Q: What does DFT-r2SCAN give for InO$_4$V (P-1, No. 2)?
A: The energy of formation is -2.24 eV per atom.

Q: What does DFT-r2SCAN give for the (11-26) surface of Fe8Si (R-3)?
A: The surface energy is 2.58 J/m².

Task: estimate the DFT-HSE06 result for Cr$_4$K$_4$SeTe$_7$ (R3m, No. 160).
Answer: theoretical band gap 0.44 eV

Q: What does r²SCAN+U give for NiFe2SiO6 (P-1)?
A: The largest atomic moment is 3.90 μB, the magnetisation is 0.00 T and the lead of parallel spins over the best other order is -137 meV per magnetic atom.

Q: What does DFT-r2SCAN give for AlDy$_2$FrO$_5$ (R32, No. 155)?
A: The density is 7.75 g/cm³ and the energy above competing phases is 66 meV/atom.

Q: What does r²SCAN+U give for MnO$_5$Sr$_3$ (P4/mmm, No. 123)?
A: The density is 5.28 g/cm³ and the energy above competing phases is 31 meV/atom.

Task: estimate the r²SCAN+rVV10 result for RhSb$_3$Zn$_3$ (C2/m, No. 12).
Answer: density 7.39 g/cm³, energy above competing phases 84 meV/atom, cohesive energy 2.93 eV/atom and states at Fermi level 0.27 per eV per atom

Q: What does DFT-r2SCAN give for CdRu$_3$W$_3$ (Cm, No. 8)?
A: The energy of formation is 0.05 eV per atom.

Task: estimate the DFT-r2SCAN result for CrMoN$_4$Sc$_2$ (P1, No. 1).
Answer: density 5.88 g/cm³, energy above competing phases 57 meV/atom and cohesive energy 5.94 eV/atom

Task: estimate the DFT-r2SCAN result for the (11-4) surface plane of Co$_3$Fe$_4$Ni (P2/m, No. 10).
Answer: work function 4.87 eV

Task: estimate the DFT-r2SCAN result for Ga$_7$GeNi$_8$ (R3, No. 146).
Answer: bulk modulus 165 GPa

Q: What does DFT-r2SCAN give for HfFe2 (I4/mmm)?
A: The net moment is 0.00 μB per atom.
Measurements on HfFe2 (Fd-3m) find a saturation moment per atom of 1.12 μB (4.2 K, saturation magnetization).

Q: What does r²SCAN+rVV10 give for Nb4SiS8 (F-43m)?
A: The density is 4.45 g/cm³, the energy above competing phases is 87 meV/atom, the cohesive energy is 5.48 eV/atom and the states at Fermi level is 0.37 per eV per atom.

Task: estimate the DFT-r2SCAN result for CoNi$_2$Sn$_2$ (Pnma, No. 62).
Answer: largest atomic moment 1.22 μB, magnetisation 0.00 T, size of the spin polarisation at Fermi level 0.00 % and lead of parallel spins over the best other order -14 meV per magnetic atom

Q: What does DFT-r2SCAN give for In$_2$O$_6$Ru (P4$_2$/mnm, No. 136)?
A: The energy of formation is -1.35 eV per atom.

Task: estimate the DFT-r2SCAN result for Fe$_6$TiV (R-3m, No. 166).
Answer: density 7.31 g/cm³, cohesive energy 4.73 eV/atom and states at Fermi level 0.524 per eV per atom

Task: estimate the r²SCAN+rVV10 result for clausthalite (PbSe).
Answer: volume 28.9 Å³ per atom
Experimentally, it has a volume of 28.45 Å³/atom (120 K, diffraction).

Q: What does r²SCAN+U give for Cr$_2$Mo$_5$O$_{12}$Y (R3, No. 146)?
A: The shear modulus is 72 GPa and the Young's modulus is 192 GPa.

Task: estimate the DFT-r2SCAN result for Al$_2$MnPd (I4/mmm, No. 139).
Answer: density 6.32 g/cm³, energy above competing phases 84 meV/atom, cohesive energy 4.17 eV/atom and states at Fermi level 0.49 per eV per atom

Q: What does AFQMC on cohesion (with the RPA's size correction) give for Li5BO4 (Pmmn)?
A: The cohesive energy by AFQMC is 4.81 eV per atom and the share of the cohesive energy that comes from correlation is 31 %.

Task: estimate the r²SCAN+rVV10 result for GaNbTe$_3$ (P4/nmm, No. 129) (remark: the magnetic order is undecided).
Answer: net moment 0.09 μB per atom

Task: estimate the r²SCAN+U result for Fe2MoO6 (I41md).
Answer: theoretical least direct gap 1.61 eV

Q: What does DFT-r2SCAN give for Al$_2$FeIr$_4$Mn (P4/mmm, No. 123)?
A: The density is 14.21 g/cm³, the cohesive energy is 6.15 eV/atom and the states at Fermi level is 0.195 per eV per atom.

Q: What does DFT-PBEsol give for FeNbSi (Pnma, No. 62)?
A: The volume is 13.2 Å³ per atom.